Simulation summary

[PBEsol+SOC] TaCo2Al (Fm-3m, #225), uniaxial strain ε = -2.25% along [110]: density of states within about 0.2 eV of the Fermi level = 0.510 states/eV per atom, largest spin moment on one atom = 0.943 μB, largest orbital moment on one atom, in size = 0.053 μB [experiment: unstrained TaCo2Al (Fm-3m): ordered moment 0.75 μB (for Co)]
[vdW-DF3-opt1] In4PN2Sb (Pm): density of states within about 0.2 eV of the Fermi level = 0.161 states/eV per atom
[LDA+U] Y3As2Bi (P-3m1, #164): density of states within about 0.2 eV of the Fermi level = 0.242 states/eV per atom
[WC] RhPdZnAl (P4mm): density of states within about 0.2 eV of the Fermi level = 0.319 states/eV per atom, mean Fermi velocity = 5.771 10⁵ m/s